Computed values

hexagonal Ba4Ge3S9Cl2 (space group P63) | PBE+D3 | atomic volume 27.6 Å³/atom; vs expt.: volume 27.96 Å³/atom (293 K, diffraction)
Cs2SnI6 (space group Fm-3m) | LAK | atomic volume 46.3 Å³/atom; vs expt.: volume 43.67 Å³/atom (293 K, diffraction)
orthorhombic AgTe (space group Pnma) | DFT (PBEsol) | atomic volume 25.1 Å³/atom; vs expt.: volume 25.74 Å³/atom (diffraction)
orthorhombic SiP (space group Cmc21) | RPBE (remark: it relaxed far from the starting structure) | atomic volume 28.2 Å³/atom; vs expt.: volume 20.64 Å³/atom (293 K, diffraction)
triclinic Ba2B10O17 (space group P-1) | B3LYP (remark: it relaxed far from the starting structure) | atomic volume 11.3 Å³/atom; vs expt.: volume 10.64 Å³/atom (296 K, diffraction)
monoclinic KEuPSe4 (space group P21/m) | DFT (r2SCAN) | atomic volume 29.6 Å³/atom; vs expt.: volume 29.30 Å³/atom (173 K, diffraction)
half-Heusler LiZnN | PBE+D3 | atomic volume 9.5 Å³/atom; vs expt.: volume 9.67 Å³/atom (diffraction)
Ag2Nb(S2)(P2S6) (space group Pnma) | PBE+D3 | atomic volume 20.6 Å³/atom; vs expt.: volume 20.92 Å³/atom (diffraction)